Computed values

Compound	Symmetry	Case	observed	Method	Remark	Result
rhombohedral AlInN₂	R3m, rhombohedral	-	-	PBEsol	-	unit-cell parameter a 3.301 angstrom; lattice constant c 16.39 angstrom
orthorhombic CrO₃	Ama2, orthorhombic	fluorine on the oxygen site (F_O) (site 3 of 3), 1 out of 24	-	r2SCAN+rVV10	-	cell spin magnetic moment 1 μ_B; maximum site-projected spin moment 0.360 μ_B
monoclinic In₄Te₂SeS	Pm, monoclinic	-	-	LDA	doubtful: it includes the strain energy of another functional's geometry	E_mix (ref. In₄Se₃S and In₄Te₃S, both Pm) -1.111 meV/atom
monoclinic LuGaO₃	Cm, monoclinic	neutral vacant gallium site (Va_Ga) (4-fold site), 30-atom simulation cell, with respect to the elemental phases	-	SevenNet-l3i5 (machine-learned potential)	-	formation energy E_f 7.82 eV
Pt2Co5Ni	Immm	-	-	PBEsol	-	mean Co–neighbor distance (12 nearest neighbors) 2.555 angstrom
tetragonal Co₉S₈	I4/mmm, tetragonal	neutral cobalt-on-sulfur antisite defect (Co_S) (4-fold site), Co-rich environment, 34 atoms per supercell	-	RPBE	doubtful: it includes the strain energy of another functional's geometry	formation energy E_f 3.24 eV
monoclinic Ga₃Te₂Se	C2/m, monoclinic	-	-	r2SCAN+D3(BJ)	-	mean Se–neighbor distance (3 nearest neighbors) 2.498 angstrom
CdI2-type PtSe₂	-	nanosheet, 1 ML	-	LDA	-	computed min. direct gap 1.481 eV
α-Zr	P63/mmc	(0001) surface, 10.2 Å film	Zr (α (hcp), P63/mmc): mean surface energy = 1.9 J/m²	EAM (force field)	-	E_surf 1.28 J/m²
MoW₂S₄Se₂	-	antimony on the selenium site (Sb_Se) (next to 2 Mo and 1 W) in a sheet, 1 out of 6	-	revTPSS	doubtful	work function φ 5.74 eV
monoclinic ScYSiO₅	C2, monoclinic	-	-	HSE06+D3(BJ)-ATM	-	computed largest energy gap near the Fermi level 6.446 eV; computed electronic gap between occupied and empty levels 6.446 eV
γ-CuTi-type AgTi	-	-	formation enthalpy = -3.199 kJ/mol (powder, direct synthesis calorimetry)	PBE	-	E_f -0.07 eV per atom
B19 PtTi	Pmma, orthorhombic	-	a = 4.59 Å (powder, X-ray diffraction, on the paper's own axes)	PBE	-	unit-cell parameter a 4.632 angstrom; lattice parameter b 2.774 angstrom; lattice constant c 4.884 angstrom; D_calc 12.86 g/cc; average nearest-neighbor distance ⟨dNN⟩ 2.757 angstrom; minimum interatomic distance 2.757 angstrom
2H-AlP	-	tin on the aluminum site (Sn_Al), 1 out of 18	-	PBEsol	doubtful	substitution energy E_sub 1.88 eV
chalcopyrite CuInSe2	I-42d	(110) surface, 4.1 Å film	CuInSe2 (I-42d): ionisation energy = 5.65 eV (single crystal, (011) face, photoelectron spectroscopy)	r²SCAN	-	valence band maximum below the vacuum level 5.50 eV
TaNbN2	P-3m1	-	-	PET-OMAD-S (machine-learned potential)	-	E_f -1.16 eV per atom
tetragonal TaZrC₂	P4/mmm, tetragonal	neutral vacant tantalum site (Va_Ta), 32-atom supercell	-	PBE	-	average outward relaxation of the first-neighbor shell around the defect 0.118 angstrom; max. displacement of host atoms 0.153 angstrom
thortveitite-type Mg₂As₂O₇	C2/m, monoclinic	-	volume = 11.77 Å³/atom (diffraction)	MACE-MPA-0 (machine-learned potential)	-	mean atomic volume 12.4 Å³ per atom
MnBi	P63/mmc	(10-10) surface, 11.0 Å film	-	PBEsol	-	work function φ 4.32 eV
tetragonal Hg₂CdZnI₈	I4̄2m, tetragonal	-	-	LDA	-	directional harmonic mean hole mass ⟨1/mh*⟩⁻¹ 0.425 m0; highest phonon frequency at q = 0 for the cell used in the calculation 215.2 cm⁻¹; E_mix (ref. CdHgI₄ and ZnHgI₄, both P4̄m2) -1.017 meV/atom
(110) tetragonal NbP surface	I4₁md, tetragonal	10.6-Å-thick slab	bulk NbP (non-centrosymmetric tetragonal, I41md): band gap = 0 eV (metallic, no gap)	PBEsol	-	computed VBM–CBM gap 0.00 eV
tetragonal ZrHfO₄	P4̄m2, tetragonal	fluorine on the oxygen site (F_O) (next to 2 Hf), F doping level: 25%	-	AM05	doubtful	cell spin magnetic moment 0.102 μ_B; maximum site-projected spin moment 0.069 μ_B
orthorhombic Fe₃WMo₂Ge₂	Pmm2, orthorhombic	-	-	PBEsol	doubtful: it includes the strain energy of another functional's geometry	E_f 0.07 eV per atom
L10 GaMn	-	-	-	LDA	-	total magnetic moment per atom 1.14 μB/atom